When ZnTe [F-43m] is calculated with HSE06@PBE, the calculated band-gap energy is 1.9 eV. Experiment gives ZnTe (F-43m) a band gap of 2.3 eV (300 K). We ran HSE06@PBE on tetragonal SrHfO3 [I4/mcm] and found that its calculated band-gap energy is 5.8 eV. Measurements on SrHfO3 (cubic perovskite, Pm-3m) find a band gap of 6.1 eV. When TaV₂MoSe₆ [R3] is calculated with GGA-PBE, the calculated band-gap energy is 0.0 eV. When cadmium(II) fluoride [Pbcn] is calculated with GGA-PBEsol, the calculated band-gap energy is 2.8 eV. In the lab, CdF2 (Fm-3m) shows a band gap of 7.8 eV (an indirect gap, at an unstated temperature). When TaReSe₃Te [P3m1] (pressurized to 3 GPa) is calculated with SCAN, the calculated band-gap energy is 0.0 eV. When BeZnS₂ [P3m1] is calculated with GGA-PBEsol, the calculated band-gap energy is 3.0 eV. When FePtPdNi [Pmmm] (+2% uniaxial strain along [001]) is calculated with r²SCAN, the calculated band-gap energy is 0.0 eV. We ran GFN1-xTB (tight binding) on beta-trisilicon tetranitride (uniaxially strained by +3% along [112̄0], zero transverse strain) and found that its calculated band-gap energy is 4.5 eV. When unstrained Si3N4 (amorphous) is measured, the band gap is 5.0 eV (298 K). When YCoGa₅ [P4/mmm] (+1.5% (001) biaxial strain) is calculated with GGA-PBE, the calculated band-gap energy is 0.0 eV. Experiment gives unstrained YCoGa5 (P4/mmm) a band gap of 0 eV (a metal, no gap). When ZrTiSn₂S₈ [P2/m] is calculated with optB88-vdW, the calculated band-gap energy is 0.0 eV. We ran PBE+D3(BJ) on matlockite-type bismuthyl chloride and found that its calculated band-gap energy is 2.7 eV. Experiment gives BiOCl (P4/nmm) a band gap of 3.2 eV (tetragonal). We ran HSE06@PBE on Mo4SSe7 [Pm] (+1.5% biaxial strain in the (001) plane, other dimensions held) and found that its calculated band-gap energy is 1.2 eV. We ran r²SCAN on MgHg₅S₃Se₃ [P3m1] and found that its calculated band-gap energy is 0.0 eV. We ran HSE06@PBE on Ga₄AlP₃As₂ [Cm] and found that its calculated band-gap energy is 2.1 eV. We ran GGA-PBE on MgCuO2 [P-6m2] and found that its calculated band-gap energy is 0.0 eV. When Sr₂ZrTiO₆ [I4/m] is calculated with GGA-PBE, the calculated band-gap energy is 2.5 eV.